orthorhombic InGa<sub>6</sub>As<sub>5</sub>Bi<sub>2</sub> [Imm2, no. 44] (+1.5% equibiaxial strain in (001)) was studied in PET-MAD-S 1.6 (machine-learned potential), where its V/N equals 26.4 Å³/atom.
orthorhombic BiSn<sub>2</sub>Au<sub>4</sub>Sb [Fmmm, no. 69] was studied in PET-MAD-S 1.6 (machine-learned potential), where its V/N equals 23.9 Å³/atom.
Within SevenNet-l3i5 (machine-learned potential), double perovskite barium magnesium tungstate is found to have a V/N of 14.0 Å³/atom. In experiments on it, the volume is 13.32 Å³/atom (diffraction).
orthorhombic ZnMn<sub>3</sub>Ca<sub>4</sub> [Pmm2, no. 25] (under an applied pressure of 4.5 GPa) was studied in DFT-PBEsol, where its V/N equals 22.1 Å³/atom.
Within DFT-PBEsol, Au3SO4F [P-43m] is found to have a V/N of 13.9 Å³/atom.
tetragonal NbZrHfSb [I4/mmm, no. 139] was studied in r²SCAN+D3(BJ)-ATM, where its V/N equals 20.6 Å³/atom.
rhombohedral AgSb<sub>2</sub>Te<sub>4</sub> [R-3m, no. 166] was studied in r²SCAN+D3(BJ), where its V/N equals 29.7 Å³/atom.
Within DFT (r2SCAN), RbLiIrF6 [P312] is found to have a V/N of 16.5 Å³/atom.
orthorhombic In<sub>5</sub>CuNi<sub>2</sub> [Imm2, no. 44] (under an applied pressure of 12 GPa) was studied in hybrid DFT (HSE06), where its V/N equals 17.2 Å³/atom.
L12 Pt<sub>3</sub>Mn was studied in DFT-PBEsol, where its V/N equals 14.5 Å³/atom. In the lab, it shows a volume of 14.83 Å³/atom (diffraction).
Within HSE06+D3, monoclinic Hf<sub>2</sub>TeSH<sub>2</sub>Br<sub>2</sub> [Pm, no. 6] is found to have a V/N of 19.6 Å³/atom.
Within PET-OMat-S (machine-learned potential), triclinic Cu<sub>3</sub>As<sub>2</sub>O<sub>8</sub> [P-1, no. 2] (-0.75% [100] uniaxial strain) (remark: not the ground state) is found to have a V/N of 12.8 Å³/atom. Experiment gives unstrained Cu3As2O8 (P21/c) a volume of 11.37 Å³/atom (diffraction).
tetragonal AgLi<sub>4</sub> [I4/m, no. 87] was studied in DFT (r2SCAN), where its V/N equals 16.9 Å³/atom.
Within DFT-PBEsol, monoclinic Cu<sub>3</sub>YLa<sub>2</sub>O<sub>6</sub> [C2/m, no. 12] (-1.5% equibiaxial strain in (001)) is found to have a V/N of 16.6 Å³/atom.
orthorhombic Pb<sub>2</sub>NiBa [Cmcm, no. 63] was studied in HSE03, where its V/N equals 28.3 Å³/atom.
Within DFT-PBEsol, tetragonal HgBa<sub>2</sub>Se<sub>2</sub>F<sub>2</sub> [P-4m2, no. 115] is found to have a V/N of 24.2 Å³/atom.
tetragonal YBaSe<sub>2</sub>Cl [P4/mmm, no. 123] was studied in DFT (LDA), where its V/N equals 29.6 Å³/atom.
Within SevenNet-l3i5 (machine-learned potential), cubic PtCo<sub>4</sub>Ti [F-43m, no. 216] (-1% equibiaxial strain in (111)) is found to have a V/N of 12.3 Å³/atom.
Within PET-OMAD-S (machine-learned potential), monoclinic HgCu<sub>2</sub>SiSeS<sub>2</sub>Te [Cm, no. 8] is found to have a V/N of 21.6 Å³/atom.
HfSnPt2S8 [P2/m] was studied in DFT (LDA) (remark: doubtful: it relaxed to a cell whose proportions differ from the given one's by over 8%), where its V/N equals 19.1 Å³/atom.
Within SevenNet-0 (machine-learned potential), Cs2Ba2AsSb [P4mm] (remark: doubtful: it relaxed to a cell whose proportions differ from the given one's by over 8%) is found to have a V/N of 49.8 Å³/atom.
Within DFT-PBEsol, CrB-type tantalum monoboride (+1% equibiaxial strain in (001)) is found to have a V/N of 11.3 Å³/atom. As measured, unstrained TaB (Cmcm) has a volume of 11.21 Å³/atom (diffraction).
Within rev-vdW-DF2, As2S3 [P-1] (+1.5% uniaxial strain along [010]) is found to have a V/N of 24.3 Å³/atom. When unstrained As2S3 (P-1) is measured, the volume is 24.42 Å³/atom (diffraction).
orthorhombic GaCo<sub>3</sub> [Cmcm, no. 63] (spin-unpolarized) was studied in HISS, where its V/N equals 10.7 Å³/atom.
monoclinic Tl<sub>3</sub>RbCs<sub>2</sub>I<sub>6</sub> [C2/m, no. 12] was studied in DFT (r2SCAN), where its V/N equals 49.8 Å³/atom.
Ti2FeCo9 [P4/mmm] was studied in PET-OMat-S (machine-learned potential), where its V/N equals 11.4 Å³/atom.
Within HSE06+D3, rhombohedral carbon dioxide (CO<sub>2</sub>) [R-3c, no. 167] is found to have a V/N of 15.2 Å³/atom. When CO2 (Pa-3) is measured, the volume is 14.82 Å³/atom (150 K, diffraction).
Within r²SCAN+rVV10+SOC, hexagonal Zn<sub>4</sub>Mg<sub>6</sub>Sr [P-6m2, no. 187] is found to have a V/N of 20.9 Å³/atom.
Within SevenNet-l3i5 (machine-learned potential), tetragonal FeTa<sub>4</sub>P [P4/mcc, no. 124] is found to have a V/N of 15.9 Å³/atom.
Within DFT (r2SCAN), orthorhombic Ga<sub>5</sub>In<sub>3</sub>Sb<sub>5</sub>As<sub>3</sub> [Pmm2, no. 25] (+0.5% equibiaxial strain in (100)) is found to have a V/N of 29.0 Å³/atom.
monoclinic Ag<sub>2</sub>As<sub>2</sub>S<sub>7</sub> [C2/m, no. 12] was studied in DFT (r2SCAN), where its V/N equals 24.2 Å³/atom.
Within PET-OMAD-S (machine-learned potential), Zr2PdCu [P4/mmm] (+1% uniaxial strain along [110]) (remark: doubtful: it relaxed to a cell whose proportions differ from the given one's by over 8%) is found to have a V/N of 17.4 Å³/atom.